Simulation summary

| crystal | space group | case | functional | remark | result | experiment |
|---|---|---|---|---|---|---|
| ordered Ta0.5Nb0.5Ni | P4/mmm | - | DFT (PBEsol) | without LO-TO splitting | highest optical phonon frequency at Γ 234 cm^-1 | - |
| AlGa3P2Sb2 | C2 | -3% biaxial strain in the (100) plane | DFT (PBEsol) | - | computed band gap Eg 0.89 eV | - |
| Si3GeTe4I4 | P1 | - | rVV10 | without LO-TO splitting | highest optical phonon frequency at Γ 450 cm^-1 | - |
| calcium magnesium sulfide (CaMgS2) | P4/mmm | - | DFT (PBEsol) | - | C13 29.88 GPa; C33 144.2 GPa; C44 38.77 GPa; VRH Poisson's ratio 0.225; polycrystalline longitudinal sound velocity 6.965 km s⁻¹; polycrystalline transverse sound velocity 4.148 km s⁻¹ | - |
| cubic barium calcium tungstate | - | - | BEEF-vdW | without LO-TO splitting | highest optical phonon frequency at Γ 799 cm^-1 | highest zone-centre phonon = 838 cm⁻¹ (powder, Raman) |
| Pt2Cu3Al3 intermetallic | P-62m | using the Ni2Cu3Al3 cell parameters | r2SCAN meta-GGA | - | DOS within ~0.2 eV of EF 0.236 states/eV per atom | - |
| Al2AgCuC2O2Cl8 | P1 | under uniaxial strain of +0.75% in the [010] direction | DD-RSH-CAM | - | computed band gap Eg 8.38 eV | - |
| GeSbTe3 | R3m | under uniaxial strain of -2.4% in the [1-100] direction | r2SCAN+rVV10 | - | DOS within ~0.2 eV of EF 0.439 states/eV per atom; strain energy 3.365 meV per atom; uniaxial stress (tension positive) -1.278 GPa | - |
| SrCaNiGa | R3m | - | HSE06 hybrid DFT | - | DOS within ~0.2 eV of EF 0.685 states/eV per atom; average band velocity magnitude at EF 4.648 10⁵ m/s | - |
| Ru7Co | Fm-3m | - | HSE06 hybrid DFT | - | DOS within ~0.2 eV of EF 0.785 states/eV per atom; G_VRH 225.6 GPa; polycrystalline Young's modulus (Hill) 555.8 GPa; C11 574.5 GPa; C12 231.2 GPa; C44 270.8 GPa | - |
| ScO2 (scandium dioxide) | P-1 | uniaxial ε_[001] = +3%, ε⊥ = 0 | MACE-MPA-0 (machine-learned potential) | without LO-TO splitting | highest optical phonon frequency at Γ 1004 cm^-1 | - |
| Ti3S2Se4 | P-3m1 | - | DFT-LDA | - | minimum optical phonon frequency ω_min at the Γ point (imaginary modes negative) 36.48 cm^-1 | - |
| CdHgZn2Se4 | P3m1 | at 6 GPa | DD-r2SCANH | - | computed band gap Eg 1.54 eV | - |
| VIr3 intermetallic | Pm-3m | - | BLYP | - | cell volume per atom 14.7 Å^3/atom | volume = 13.83 Å³/atom (diffraction) |
| monoclinic tungstic oxide | P2_1/c | P = 5 GPa | DFT (PBEsol) | without LO-TO splitting | highest optical phonon frequency at Γ 1053 cm^-1 | - |
| ZrNbAl4 | F-43m | +1% biaxial strain in the (001) plane, other dimensions held | r2SCAN meta-GGA | - | ⟨dNN⟩ 2.762 Å; minimum distance from Nb to its nearest neighbors 3.056 Å; first-shell Nb bond distance (max.) 3.210 Å | - |
| PtPd2In intermetallic | P4/mmm | - | r2SCAN meta-GGA | - | cell volume per atom 16.1 Å^3/atom | - |
| zirconium titanium aluminum boride (ZrTi2AlB) | P4/mmm | - | PET-MAD-S 1.6 (machine-learned potential) | - | E_form -0.39 eV per atom | - |
| Rh4SiP | R-3m | - | DFT (PBEsol) | - | DOS within ~0.2 eV of EF 0.488 states/eV per atom; G_VRH 73.94 GPa; polycrystalline Young's modulus (Hill) 201.3 GPa; C11 334.8 GPa; C12 173.8 GPa; C13 213.5 GPa | - |
| CaCu2GaSi | I4mm | on the lattice of CaRh2GaSi | r2SCAN meta-GGA | - | ⟨dNN⟩ 2.557 Å; ⟨dNN⟩ (Cu site, 4-fold coordination) 2.428 Å | - |
| LaTeO3F | P-1 | uniaxial ε_[100] = +1%, ε⊥ = 0 | HSE06 hybrid DFT | - | computed band gap Eg 5.12 eV | - |
| ScSrBaAsO6 | F-43m | - | GW (G0W0@r2SCAN) | - | computed direct gap Eg,dir 5.667 eV | - |
| Ca2PdNiZn | Imm2 | -1.5% biaxial strain in the (001) plane | r2SCAN meta-GGA | - | first-shell Pd bond distance (max.) 2.983 Å; lattice strain perpendicular to the (001) planes 1.461 % | - |
| CoC2N2SeS | Cm | - | r2SCAN+rVV10 | doubtful | orientationally averaged effective hole mass (harmonic average) 0.769 m_0 | - |
| calcium lead tungsten oxide (CaPb2WO6) | C2/m | - | HSE06 hybrid DFT | - | average bond length from Ca to its 5 closest atoms 2.335 Å; average bond length from Pb to its 5 closest atoms 2.558 Å | - |
| NiCuPb2 intermetallic | P-3m1 | - | r2SCAN meta-GGA | without LO-TO splitting | highest optical phonon frequency at Γ 191 cm^-1 | - |
| sodium lutetium telluride (NaLuTe2) | R-3m | - | DFT (PBEsol) | - | cell volume per atom 29.7 Å^3/atom | - |
| Mg4GeSiO8 | P3m1 | on the lattice of Mg4SnSiO8 | r2SCAN meta-GGA | - | ⟨dNN⟩ 1.825 Å; ⟨dNN⟩ (Ge site, 4-fold coordination) 1.778 Å | - |
| ErMnFe4 | F-43m | - | PET-OMat-S (machine-learned potential) | without LO-TO splitting | highest optical phonon frequency at Γ 321 cm^-1 | - |
| cesium vanadium sulfide (CsVS2) | C2/c | under uniaxial strain of -1% in the [010] direction | HSE06 hybrid DFT | - | magnetization M 0.00 μB per atom | - |
| FePd3Al4 intermetallic | P4/mmm | - | SevenNet-0 (machine-learned potential) | - | minimum optical phonon frequency ω_min at the Γ point (imaginary modes negative) 55.28 cm^-1 | - |
| InGa2AlP4 | I-4 | - | PET-OMat-S (machine-learned potential) | - | direction-averaged lattice contribution to the thermal conductivity at 300 K 31.03 W m-1 K-1; 300 K lattice thermal conductivity (LTC) transverse to the c axis 32.32 W m-1 K-1; phonon thermal conductivity along the c-axis at 300 K 28.44 W m-1 K-1; isotropic average of the lattice thermal conductivity tensor at 300 K in the absence of isotopic disorder 31.43 W m-1 K-1 | - |